We ran PBE on a nitrogen atom occupying an oxygen lattice site in B4 MgO (N doping level: 4.17%) and found that its computed widest band gap in the vicinity of the Fermi level is 2.038 eV and its computed energy separation between the highest filled and lowest empty states is 0.636 eV. Measurements on undoped MgO (Fm-3m) find a band gap of 7.8 eV.
When a strontium atom occupying a cesium lattice site (7-fold site) in SnCs2Se3 (space group C2/m) (Sr doping level: 25%) is calculated with r²SCAN, the unit-cell edge length a is 14.39 Å, the lattice parameter b is 7.420 Å, the lattice parameter c is 10.56 Å, the average distance from the impurity site to the 7 nearest atoms is 3.393 Å and the volume change per atom is -7.102 %.
When a thin (110)-oriented layer of GaLiNaH2 (approximately 8 Å thick, indexed in the unit cell of the ordered structure) is calculated with PBE (remark: doubtful), the density of states within about 0.2 eV of the Fermi energy is 0.094 states/eV per atom.
We ran PBEsol on O substituting for C (site 1 of 3) in HfTa4C5 (space group R-3m) (1 in 20) and found that its density of states within about 0.4 eV of the Fermi energy is 0.284 states/eV per atom.
When a 2D form of InS (space group P6_3/mmc) (layer count 1) is calculated with PBE+D3(BJ), the cleavage energy Ecl is 0.29 J/m^2.
When a (11-20) slab of PdSe (space group P6_3/mmc) (3.8 Å thick film) is calculated with PBEsol, the density of states within about 0.2 eV of the Fermi energy is 0.986 states/eV per atom.
When GeSi2C2Sn (space group P3m1) is calculated with PBEsol, the density of states within about 0.2 eV of the Fermi energy is 0.169 states/eV per atom.
We ran r²SCAN on Al2CS (space group R3m) and found that its computed electronic band gap is 1.21 eV.
We ran PBEsol on NbZr2HfN4 (space group P-6m2) and found that its heat of formation is -1.76 eV per atom.
We ran B3LYP on a tin atom occupying a scandium lattice site (9-fold site) in ScSbSeTe2 (space group Cm) (1/6 substitution) and found that its largest atomic spin magnetic moment is 0.085 Bohr magnetons.
We ran r²SCAN on a neutral titanium antisite on the tungsten site in TiWC2 (space group P-6m2) (32 atoms/cell) and found that its density of states within about 0.4 eV of the Fermi energy is 0.346 states/eV per atom.
We ran PBEsol on BiY3O4Se2 (space group Amm2) and found that its bulk modulus B is 88 GPa.
We ran PET-OMat-S (machine-learned potential) on V3WNb2C3 (space group R3) and found that its bulk modulus B is 224 GPa.
We ran LAK on a neutral missing oxygen atom (next to 2 Sn) in SnZrBa2O6 (space group P4/mmm) (pure-element reservoirs, 30-atom supercell) (remark: doubtful: it includes the strain energy of another functional's geometry) and found that its ΔEf is 5.26 eV.
When Mg8As4Br3Cl (space group R-3m) is calculated with r²SCAN (remark: doubtful: it includes the strain energy of another functional's geometry), the heat of formation is -1.09 eV per atom.
When a neutral missing potassium atom in NaK4Cl5 (space group I4/m) (pure-element reservoirs, 30-atom supercell) is calculated with MACE-MPA-0+D3(BJ) (machine-learned potential), the ΔEf is 3.73 eV.
We ran PBE0@PBE on a sodium atom occupying a potassium lattice site in YKF4 (space group R-3m) (1/4 substitution) and found that its computed widest band gap in the vicinity of the Fermi level is 9.924 eV and its computed energy separation between the highest filled and lowest empty states is 9.924 eV.
When a 2D form of Sb4S3Te3 is calculated with PBE (remark: doubtful), the electron affinity (EA) is 4.19 eV.
We ran HSE06@PBE on ZrHfS4 (space group P2/m) and found that its computed min. direct gap is 1.813 eV.
We ran GFN1-xTB (tight binding) on SnGe3 (space group P3m1) and found that its cell volume per atom is 26.1 Å³ per atom.
When a (0001) slab of α-quartz SiO2 (space group P3_221) (9.2 Å thick film) is calculated with HSE06@PBE, the computed min. direct gap is 5.538 eV. Experiment gives bulk SiO2 (P42/mnm) an optical gap of 8.75 eV (single crystal, 290 K, optical absorption threshold).
When MnKS2 (space group C2/c) is calculated with PBE, the largest atomic spin magnetic moment is 1.692 Bohr magnetons.
When a (001) slab of Pd4Se (space group P-42_1c) (8.5 Å thick film) is calculated with PBE, the density of states within about 0.2 eV of the Fermi energy is 0.734 states/eV per atom.
We ran PBEsol on a neutral missing silicon atom in SiC (space group Imm2) (32-atom simulation cell, -3% equibiaxial strain parallel to (110)) (remark: doubtful) and found that its M_tot per cell is 2.001 Bohr magnetons.